Compound  Symmetry  Case  experimental value  Functional  Remark  Result
AlGaTe$_3$  Cc  -  -  hybrid DFT (HSE06)  -  cell volume per atom 32.5 Å³ per atom
Cu$_2$ZnICl$_3$  Cm  -  -  GFN1-xTB (tight binding)  -  cell volume per atom 25.2 Å³ per atom
2H-SnS$_2$  P$\bar{3}$m1  +3.6% shear strain between [0001] and [11-20]  unstrained SnS2 (P-3m1): smallest direct gap 2.88 eV (optical measurement)  HSE06+D3(BJ)  -  calculated minimum direct band gap 2.757 eV
BaW$_2$O$_6$  C2/m  -  -  DFT (r2SCAN)  -  heat of formation -2.55 eV/atom
ordered Ge$_{0.25}$Si$_{0.75}$  R3m  -  Ge0.25Si0.75 (diamond-type random alloy, Fd-3m): highest zone-centre phonon 502 cm⁻¹ (film, 300 K, Raman scattering)  DFT-PBEsol  without LO-TO splitting  ω$_{max}$(Γ) 492 cm^-1
MnTeF  P3m1  -  -  DFT (r2SCAN)  not the ground state; doubtful: it includes the strain energy of another functional's geometry  heat of formation -1.38 eV/atom
ZnTe  F-43m  +1.5% biaxial strain in the (111) plane  unstrained ZnTe (zinc blende, F-43m): band gap 2.25 eV  MS2  -  calculated minimum direct band gap 1.414 eV
NaAu  Cmcm  -  -  PET-OMAD-S (machine-learned potential)  -  cell volume per atom 19.8 Å³ per atom